Simulation summary

Task: estimate the DFT (PBEsol) result for Fe3Mn (space group Pmma, no. 51).
Answer: formation energy from the elements 0.05 eV/atom

Task: estimate the PBEsol+DMFT result for Al2CrNb3B2 (space group P3m1, no. 156).
Answer: calculated electronic band gap 0.00 eV

Task: estimate the LAK result for AgBaSbO4 (space group P-42c, no. 112).
Answer: calculated minimum direct band gap 1.856 eV

Task: estimate the r2SCAN meta-GGA result for Cr3S4 (space group R-3) (at 4 GPa).
Answer: unit-cell parameter a 8.640 Å, c-axis lattice parameter 10.01 Å, mass density 4.378 g/cm3, mean nearest-neighbour distance 2.253 Å, shortest bond length from Cr to its first coordination sphere 2.252 Å and longest Cr bond length in the first coordination shell 2.907 Å
Measurements on Cr3S4 (C2/m) at ambient pressure find a density of 4.16 g/cm³.

Q: What does DFT (PBEsol) give for Ga6PAs5 (space group C2)?
A: The incompressibility is 72 GPa.

Task: estimate the SCAN result for ordered Sn0.6Si0.4 (space group R-3m, no. 166) (ε_biax = +2% in the (0001) plane).
Answer: DOS near E_F (about ±0.2 eV) 0.033 states/eV per atom

Task: estimate the r2SCAN meta-GGA result for PbRuBa2S6 (space group P4/mmm, no. 123) (P = 1 GPa).
Answer: mean atomic volume 24.8 A^3/atom

Q: What does evGW0@PBEsol give for Li2In2Te3S (space group C2)?
A: The calculated electronic band gap is 2.51 eV.

Q: What does HSE06 hybrid DFT give for Ta (space group Im-3m) (+1% biaxial strain in the (111) plane)?
A: The DOS near E_F (about ±0.2 eV) is 1.090 states/eV per atom, the mean Fermi velocity ⟨v_F⟩ is 6.932 10⁵ m/s, the strain energy per atom is 2.050 meV per atom and the avg. in-plane stress (+ = tension) is 2.463 GPa.

Task: estimate the PET-OMat-S (machine-learned potential) result for Ti3Te2Se (space group R32, no. 155) (keeping the Zr3Te2Se lattice).
Answer: C44 46.85 GPa, Poisson's ratio (Voigt–Reuss–Hill average) 0.152, longitudinal wave velocity of the polycrystalline aggregate 4.158 km/s, isotropic aggregate V_S 2.663 km/s and θ_D from elastic constants 306.4 K

Task: estimate the PBEsol+SOC result for Cr2VTiN4 (space group Pmmm, no. 47) (P = 6 GPa) (remark: doubtful).
Answer: calculated electronic band gap 0.00 eV

Task: estimate the r2SCAN meta-GGA result for V2CaO6 (space group C2/m, no. 12) ((001) biaxial strain, ε_∥ = +2.4%, ε_⊥ = 0).
Answer: strain energy per atom 5.130 meV per atom and avg. in-plane stress (+ = tension) 2.708 GPa

Q: What does DFT-LDA give for C5H6N2S5 (space group P-1, no. 2) (remark: doubtful: it includes the strain energy of another functional's geometry)?
A: The formation energy from the elements is -0.08 eV/atom.

Task: estimate the PET-OMat-S (machine-learned potential) result for Cd2CoPtN (space group P4/mmm) (remark: without LO-TO splitting).
Answer: top zone-centre optical mode 906 cm⁻¹

Q: What does HSE06 hybrid DFT give for PbTl2Br4 (space group C2/m, no. 12) ([100] axis strained uniaxially by -2.4%)?
A: The calculated minimum direct band gap is 2.949 eV, the strain energy per atom is 0.405 meV per atom and the uniaxial normal stress (compression negative) is -0.124 GPa.

Task: estimate the r2SCAN meta-GGA result for W6Mo (space group C2/m, no. 12).
Answer: mass density 17.85 g/cm3, mean nearest-neighbour distance 2.744 Å, unit-cell parameter a 18.22 Å, lattice parameter b 4.481 Å, c-axis lattice parameter 2.747 Å and angle β between the conventional lattice vectors a and c 95.79 °

Q: What does r2SCAN meta-GGA give for ordered In0.5Ga0.5Cl3 (space group C2, no. 5)?
A: The m_e* is 0.61 m_0.

Q: What does PET-OMat-S (machine-learned potential) give for TiLi2Ag2S4 (space group I-42m, no. 121) ([001] axis strained uniaxially by -1%)?
A: The strain energy per atom is 0.216 meV per atom and the uniaxial normal stress (compression negative) is -0.313 GPa.

Task: estimate the MACE-MPA-0 (machine-learned potential) result for Ca2NbBiO6 (space group R3).
Answer: Voigt–Reuss–Hill shear modulus 39.52 GPa, VRH Young's modulus 103.6 GPa, C11 181.1 GPa, C12 85.03 GPa, C13 58.68 GPa and C33 101.4 GPa

Task: estimate the rVV10 result for CB4Cl6O (space group R3m, no. 160) (P = 1 GPa).
Answer: mean atomic volume 19.5 A^3/atom
Measurements on CB4Cl6O (R3m) at ambient pressure find a volume of 22.69 Å³/atom (292 K, diffraction).

Task: estimate the r2SCAN meta-GGA result for Lu2MgB6 (space group P6/mmm, no. 191) (P6/mmm configuration, 33% heteroatomic pairs).
Answer: formation energy from the elements -0.56 eV/atom

Task: estimate the HSE06 hybrid DFT result for Ag2Ta3 (space group I4/mmm, no. 139) (keeping the Ta3Cu2 lattice).
Answer: calculated electronic band gap 0.00 eV

Q: What does mBEEF give for InIr4Mg2Ge3 (space group P-4m2, no. 115) (remark: doubtful: it includes the strain energy of another functional's geometry)?
A: The formation energy from the elements is -0.32 eV/atom.

Q: What does HSE06 hybrid DFT give for Na3GaTe4 (space group I-42m)?
A: The formation energy from the elements is -0.45 eV/atom.

Task: estimate the r2SCAN meta-GGA result for HfAg2SO6 (space group R3, no. 146).
Answer: formation energy from the elements -1.46 eV/atom

Q: What does HSE12 give for NiRu2Mo (space group P4/mmm, no. 123)?
A: The DOS near E_F (about ±0.2 eV) is 0.333 states/eV per atom and the mean Fermi velocity ⟨v_F⟩ is 8.276 10⁵ m/s.

Task: estimate the OFR2 result for AlGaPt2Sr (space group I-4m2, no. 119).
Answer: DOS near E_F (about ±0.2 eV) 0.463 states/eV per atom

Q: What does DFT (PBEsol) give for PbSi6CGe6 (space group R3m, no. 160) (remark: doubtful)?
A: The DOS near E_F (about ±0.4 eV) is 0.150 states/eV per atom.

Task: estimate the r2SCAN meta-GGA result for NbW5Ta6 (space group Immm, no. 71) ((001) biaxial strain, ε_∥ = -1.5%, ε_⊥ = 0).
Answer: mean nearest-neighbour distance 2.759 Å, shortest bond length from Nb to its first coordination sphere 2.773 Å and longest Nb bond length in the first coordination shell 2.810 Å

Task: estimate the rev-vdW-DF2 result for Pt2HfS6 (space group C2/m, no. 12).
Answer: calculated minimum direct band gap 1.000 eV

Q: What does HSE06 hybrid DFT give for SnBa3O4 (space group Pmm2, no. 25)?
A: The calculated electronic band gap is 1.73 eV.

Q: What does DFT (PBEsol) give for MnSr2O3 (space group C2/c, no. 15) (ε_biax = -1% in the (001) plane) (remark: not the ground state)?
A: The mean atomic volume is 15.0 A^3/atom.